DFT results

* Fe₉LaSi₄ in I4/mcm, No. 140: DFT (r2SCAN) density 6.61 g/cm³, energy above competing phases 33 meV/atom, cohesive energy 4.90 eV/atom, states at Fermi level 0.67 per eV per atom
* orthorhombic SnSrO₃ in Pnma, No. 62: DFT (r2SCAN) volume 13.3 Å³ per atom [lab value: volume 13.13 Å³/atom (diffraction)]
* SrLi₂GeTe₄ in I4̄2m, No. 121: r2SCAN+rVV10 shear modulus 15 GPa, Young's modulus 38.5 GPa
* Al₄Ga₂O₉ in P3̄c1, No. 165: hybrid DFT (HSE06) calculated least direct gap 6.67 eV